We ran optB88-vdW on B2 TaRu (#221) and found that its density of states within about 0.2 eV of the Fermi energy is 1.581 states/eV per atom and its average electron speed at the Fermi level is 3.418 10⁵ m/s.
Measurements on CoPb2TeO6 (P21/c) find an ordered moment of 2.43 μB (for Co, at 5 K, by neutron diffraction, on a powder). We ran PBE on cubic double perovskite CoPb₂TeO₆ (remark: not the ground state) and found that its density of states within about 0.2 eV of the Fermi energy is 0.643 states/eV per atom, its spin polarization P close to the Fermi level is -99.49 % and its largest local magnetic moment (spin contribution) is 2.487 μ_B.
When ErGa₃ (#221) (at 15 GPa) is calculated with WC, the density of states within about 0.2 eV of the Fermi energy is 2.043 states/eV per atom, the average electron speed at the Fermi level is 1.315 10⁵ m/s, the spin polarization P close to the Fermi level is -87.93 % and the largest local magnetic moment (spin contribution) is 2.513 μ_B.
We ran RPBE on Al₂NP (#115) (on the lattice of Ga2NP) (remark: doubtful) and found that its density of states within about 0.2 eV of the Fermi energy is 0.053 states/eV per atom.
When TiTa₂NbC₄ (#12) (-1% uniaxial strain along [100]) is calculated with revTPSS, the density of states within about 0.2 eV of the Fermi energy is 0.324 states/eV per atom.
We ran PBEsol on Fe₃Co₂Ni (#123) and found that its density of states within about 0.2 eV of the Fermi energy is 1.064 states/eV per atom, its spin polarization P close to the Fermi level is -70.47 % and its largest local magnetic moment (spin contribution) is 2.775 μ_B.
We ran optB88-vdW on VNbO4 (Cmmm) and found that its density of states within about 0.2 eV of the Fermi energy is 0.552 states/eV per atom, its spin polarization P close to the Fermi level is 81.32 % and its largest local magnetic moment (spin contribution) is 1.483 μ_B.
When Fe3Ni4 (C2/m) is calculated with WC, the density of states within about 0.2 eV of the Fermi energy is 0.951 states/eV per atom, the spin polarization P close to the Fermi level is -66.04 % and the largest local magnetic moment (spin contribution) is 2.725 μ_B.
We ran PBEsol on Zr₂AlN MAX phase (+1% biaxial strain in the (0001) plane) and found that its density of states within about 0.2 eV of the Fermi energy is 0.384 states/eV per atom.
We ran PBEsol on Ta₂MoRu₃Si₃ (#38) (remark: doubtful: the average over energy may be far from the value at the Fermi level itself, and can even change the other way) and found that its density of states within about 0.2 eV of the Fermi energy is 0.665 states/eV per atom.
We ran vdW-DF on SrTi₂SnS₆ (#123) and found that its density of states within about 0.2 eV of the Fermi energy is 0.285 states/eV per atom.
We ran PBE on NaAgB₂Te₄ (#97) (remark: doubtful) and found that its density of states within about 0.2 eV of the Fermi energy is 0.080 states/eV per atom.
We ran PBEsol on Fe4Co (I4/mmm) (remark: doubtful) and found that its density of states within about 0.2 eV of the Fermi energy is 0.716 states/eV per atom.
When L12 PtAu₃ (#221) is calculated with PBE+SOC (remark: doubtful), the density of states within about 0.2 eV of the Fermi energy is 0.448 states/eV per atom.
When Bi₂TiAlO₆ (#38) (-1% uniaxial strain along [010]) is calculated with PBEsol, the density of states within about 0.2 eV of the Fermi energy is 0.362 states/eV per atom, the spin polarization P close to the Fermi level is 40.24 %, the largest local magnetic moment (spin contribution) is 0.377 μ_B, the E_strain is 0.797 meV/atom and the σ_uniaxial (tensile > 0) is -2.010 GPa.
When Hf₂P₃I₃ (#6) (+1.6% biaxial strain in the (001) plane) is calculated with PBE+D3(BJ), the density of states within about 0.2 eV of the Fermi energy is 0.180 states/eV per atom, the E_strain is 2.730 meV/atom and the average of the two in-plane principal stresses (tension taken as positive) is 1.087 GPa.
When a 2D form of WTe₂ (tungsten ditelluride) (+2% biaxial strain in its plane) is calculated with PW91, the density of states within about 0.2 eV of the Fermi energy is 0.147 states/eV per atom.
We ran LDA on Co₂NiGe₆ (#164) (at 12 GPa) and found that its density of states within about 0.2 eV of the Fermi energy is 0.254 states/eV per atom.
When Pd3Co3GeSi2 (P-6) is calculated with AM05, the density of states within about 0.2 eV of the Fermi energy is 0.968 states/eV per atom, the spin polarization P close to the Fermi level is -47.77 % and the largest local magnetic moment (spin contribution) is 0.597 μ_B.
When Ga3AlAs2Bi2 (Pm) (-2% biaxial strain in the (001) plane) is calculated with PBE, the density of states within about 0.2 eV of the Fermi energy is 0.101 states/eV per atom, the E_strain is 7.527 meV/atom and the average of the two in-plane principal stresses (tension taken as positive) is -2.146 GPa.
We ran PBEsol on WC-type tantalum nitride (at 6 GPa) and found that its density of states within about 0.2 eV of the Fermi energy is 0.035 states/eV per atom.
We ran r2SCAN on Sc₃V₃Tl₂C₂ (#115) (+1% biaxial strain in the (110) plane) and found that its density of states within about 0.2 eV of the Fermi energy is 0.396 states/eV per atom, its spin polarization P close to the Fermi level is 37.86 % and its largest local magnetic moment (spin contribution) is 1.943 μ_B.
We ran LDA on PtTe₂ (platinum ditelluride) (#164) and found that its density of states within about 0.2 eV of the Fermi energy is 0.414 states/eV per atom and its average electron speed at the Fermi level is 6.083 10⁵ m/s.
We ran PBEsol on NiSi₂ (nickel disilicide) (#225) (-1.5% uniaxial strain along [110]) and found that its density of states within about 0.2 eV of the Fermi energy is 0.298 states/eV per atom, its average electron speed at the Fermi level is 6.475 10⁵ m/s, its E_strain is 1.408 meV/atom and its σ_uniaxial (tensile > 0) is -2.341 GPa.